{"compound": "HfSn₂Se₆", "space_group": "C2/m", "system": "ultrathin sheet, layer count 1", "method": "LDA", "remark": "doubtful: it includes the strain energy of another functional's geometry", "formation energy from the elements [eV atom⁻¹]": -0.56}
{"compound": "geversite (PtSb₂)", "experimental value": "formation enthalpy -0.556 eV per atom (at 298 K, by direct synthesis calorimetry)", "method": "r2SCAN", "formation energy from the elements [eV atom⁻¹]": -0.53}
{"compound": "Pt₃Hg", "space_group": "Pm3̄m", "method": "LDA", "remark": "doubtful: it includes the strain energy of another functional's geometry", "formation energy from the elements [eV atom⁻¹]": 0.05}
{"compound": "GdCo₄Ni", "space_group": "Cmmm", "method": "PBEsol", "formation energy from the elements [eV atom⁻¹]": -0.10}
{"compound": "SnPbSi₄Ge₆", "space_group": "Cm", "method": "PBE", "formation energy from the elements [eV atom⁻¹]": 0.10}
{"compound": "GeZrO4", "space_group": "Cmmm", "method": "r2SCAN", "formation energy from the elements [eV atom⁻¹]": -2.71}
{"compound": "ZrRuSi", "space_group": "P6̄2m", "method": "r2SCAN", "formation energy from the elements [eV atom⁻¹]": -1.00}
{"compound": "ZnSiCS", "space_group": "R3m", "method": "PET-OMat-S (machine-learned potential)", "formation energy from the elements [eV atom⁻¹]": -0.16}
{"compound": "CoNiRuSi6", "space_group": "Imm2", "method": "PET-OMat-S (machine-learned potential)", "formation energy from the elements [eV atom⁻¹]": -0.38}
{"compound": "SrZn₃Cu₂", "space_group": "P6/mmm", "method": "r2SCAN", "formation energy from the elements [eV atom⁻¹]": -0.18}
{"compound": "hexagonal MnFeP", "space_group": "P6̄2m", "method": "r2SCAN", "formation energy from the elements [eV atom⁻¹]": -0.55}
{"compound": "Pb2SSe", "space_group": "R-3m", "method": "SCAN", "remark": "doubtful: it includes the strain energy of another functional's geometry", "formation energy from the elements [eV atom⁻¹]": -0.57}
{"compound": "BaSrZrTiO₆", "space_group": "F4̄3m", "method": "MACE-MPA-0 (machine-learned potential)", "formation energy from the elements [eV atom⁻¹]": -3.31}
{"compound": "MoPBr", "space_group": "P6₃mc", "method": "r2SCAN+D3(BJ)-ATM", "formation energy from the elements [eV atom⁻¹]": -0.34}
{"compound": "HfSnS₂Se₂", "space_group": "P2/m", "method": "LDA", "remark": "doubtful: it includes the strain energy of another functional's geometry", "formation energy from the elements [eV atom⁻¹]": -0.88}
{"compound": "Au₃Cu₅Sn₈", "space_group": "P2/m", "method": "PET-MAD-S 1.6 (machine-learned potential)", "formation energy from the elements [eV atom⁻¹]": -0.04}
{"compound": "Hf₃AlN", "space_group": "Cmcm", "method": "r2SCAN", "formation energy from the elements [eV atom⁻¹]": -1.09}
{"compound": "3R-MoSSe", "space_group": "R3m", "system": "sheet, 1 layer", "method": "PET-OMAD-S (machine-learned potential)", "remark": "doubtful: it includes the strain energy of another functional's geometry", "formation energy from the elements [eV atom⁻¹]": -0.83}
{"compound": "KSrCl₃", "space_group": "P4/mbm", "method": "PET-MAD-S 1.6 (machine-learned potential)", "formation energy from the elements [eV atom⁻¹]": -2.58}
{"compound": "MnFe₂", "space_group": "Cmmm", "method": "PBE", "formation energy from the elements [eV atom⁻¹]": 0.06}
{"compound": "In2Ga4N3As3", "space_group": "Cm", "method": "r2SCAN+D3(BJ)", "remark": "doubtful: it includes the strain energy of another functional's geometry", "formation energy from the elements [eV atom⁻¹]": -0.10}
{"compound": "ScInN2", "space_group": "I41/amd", "method": "PBEsol", "formation energy from the elements [eV atom⁻¹]": -0.92}
{"compound": "ScGaInN3", "space_group": "Pm", "method": "PBEsol", "formation energy from the elements [eV atom⁻¹]": -0.64}
{"compound": "2H β-GaSe", "system": "ultrathin sheet, layer count 1", "method": "PBE+D3", "remark": "doubtful: it includes the strain energy of another functional's geometry", "formation energy from the elements [eV atom⁻¹]": -0.54}
{"compound": "w-AlN", "experimental value": "formation enthalpy -76.1 kcal/mol (298 K, dissociation pressure)", "method": "SCAN", "remark": "doubtful: it includes the strain energy of another functional's geometry", "formation energy from the elements [eV atom⁻¹]": -1.64}
{"compound": "In₄As₃Sb", "space_group": "I4̄2m", "method": "PBE+D3(BJ)", "formation energy from the elements [eV atom⁻¹]": -0.14}
{"compound": "Hf₄Ni₇Ge₆", "space_group": "Im3̄m", "method": "PBEsol", "remark": "doubtful: it includes the strain energy of another functional's geometry", "formation energy from the elements [eV atom⁻¹]": -0.64}
{"compound": "HfSSe", "space_group": "P2₁/m", "method": "LDA", "remark": "doubtful: it includes the strain energy of another functional's geometry", "formation energy from the elements [eV atom⁻¹]": -1.51}
{"compound": "BaCu₂PAs", "space_group": "I4mm", "method": "PET-MAD-S 1.6 (machine-learned potential)", "formation energy from the elements [eV atom⁻¹]": -0.64}
{"compound": "CuSnO₂", "space_group": "P4/nmm", "method": "PBEsol", "formation energy from the elements [eV atom⁻¹]": -0.92}
{"compound": "PtPdGe2", "space_group": "Pmc21", "method": "PET-OMat-S (machine-learned potential)", "formation energy from the elements [eV atom⁻¹]": -0.46}
{"compound": "Al4Zr2C5", "space_group": "R-3m", "method": "PBEsol", "formation energy from the elements [eV atom⁻¹]": -0.41}